First-principles data

crystal	symmetry	system	theory	remark	result	lab value
rhombohedral IrAgCd4Al2	R3m, rhombohedral	on the lattice of IrAgCd4In2	PBEsol	-	DOS within ~0.2 eV of EF 0.362 states/eV per atom	-
Sr3Pb3Nb4S16	C2/m	-	PET-OMAD-S (machine-learned potential)	without LO-TO splitting	ω_max(Γ) 475 1/cm	-
monoclinic Sn2Si4CGe5	Cm, monoclinic	at 6 GPa	MS2	-	DOS within ~0.4 eV of EF 0.105 states/eV per atom	-
tetragonal LaMgSi	I41md, tetragonal	on the lattice of LaAlSi	LDA	-	DOS within ~0.2 eV of EF 0.803 states/eV per atom	-
hexagonal BaFe2Al9	P6/mmm, hexagonal	-1.5% biaxial strain in the (0001) plane, other dimensions held	PET-MAD-S 1.6 (machine-learned potential)	-	strain energy Es 4.906 meV atom⁻¹; mean in-plane stress (negative in compression) -3.007 GPa	-
perovskite-type LaRh3B	-	+1.5% uniaxial strain along [001]	PBEsol	-	lowest ω_opt(Γ) (< 0 if imaginary) 81.48 1/cm	-
trigonal CoNi2Fe3	P3m1, trigonal	-	PBEsol	-	average volume per atom 10.9 Å^3/atom	-
trigonal Al3PAs2	P3m1, trigonal	-	GW (G₀W₀@PBE)	-	calculated band gap Eg 1.97 eV	-
CsLuMn2O6	P-6m2	at 3 GPa	SCAN	-	calculated band gap Eg 0.33 eV	-
AlB2-type HfB2	P6/mmm, hexagonal	+1.6% biaxial strain in the (0001) plane	LDA	without LO-TO splitting	ω_max(Γ) 785 1/cm	-
trigonal Sn4C3Ge	P3m1, trigonal	-1.5% uniaxial strain along [0001]	rev-vdW-DF2	-	calculated band gap Eg 0.00 eV	-
hexagonal KMgAs	P63mc, hexagonal	-	PBEsol	-	calculated lowest direct band-gap energy E_dir 0.331 eV	-
tetragonal HfZrSiGeO8	I-4m2, tetragonal	+3.6% biaxial strain in the (001) plane, other dimensions held	r2SCAN	-	electron effective mass 2.48 m0	-
LiMg	P4/mmm	-	PBE	-	DOS within ~0.2 eV of EF 0.413 states/eV per atom; direction-averaged Drude plasma frequency 6.991 eV; in-plane Drude plasma frequency 7.039 eV; c-axis unscreened plasma energy 6.894 eV; ρ0λ averaged over transport directions 9.867 10⁻¹⁶ Ω m²; resistivity–mean free path product in the basal plane 9.726 10⁻¹⁶ Ω m²	-
WC2	P6222	-	MACE-MPA-0 (machine-learned potential)	-	lowest ω_opt(Γ) (< 0 if imaginary) -577.8 1/cm	-
triclinic CuMnO2	P-1, triclinic	at 10 GPa	LAK	-	net magnetization 0.00 μB per atom	-
VSnS2Se2	P3m1	+1% biaxial strain in the (0001) plane	PBE+D3(BJ)	-	DOS within ~0.2 eV of EF 0.428 states/eV per atom; spin polarization near EF 78.20 %; largest atomic spin magnetic moment 1.218 μB; strain energy Es 1.835 meV atom⁻¹; mean in-plane stress (negative in compression) 1.261 GPa	-
Ti6GaPb	P-6m2	-	r2SCAN+SOC	doubtful	DOS within ~0.2 eV of EF 0.751 states/eV per atom	-
hexagonal Ti12In2TlSn	P-6m2, hexagonal	-	LDA	doubtful: it includes the strain energy of another functional's geometry	E_f -0.19 eV atom⁻¹	-
cubic SrSi2	P4332, cubic	-	PBE	-	E_f -0.36 eV atom⁻¹	SrSi2 (I41/amd): formation enthalpy = -120.9 kJ/mol (298 K, Knudsen effusion mass spectrometry and weight loss)
Ta	Im-3m	at 8 GPa	PBE	-	average volume per atom 17.6 Å^3/atom	Ta (Im-3m) at ambient pressure: volume = 18.06 Å³/atom (diffraction)
Sr2NbAuO6	Fm-3m	-	PBE	-	DOS within ~0.2 eV of EF 0.271 states/eV per atom	-
tetragonal BaCu2O2	I41/amd, tetragonal	-1.5% biaxial strain in the (100) plane	LDA+U	-	average volume per atom 15.3 Å^3/atom	unstrained BaCu2O2 (I41/amd): volume = 16.48 Å³/atom (diffraction)
ordered In0.75Ga0.25Te	-	2D slab, on the lattice of In3GaSe4	LDA	doubtful	electron affinity χ 3.95 eV	-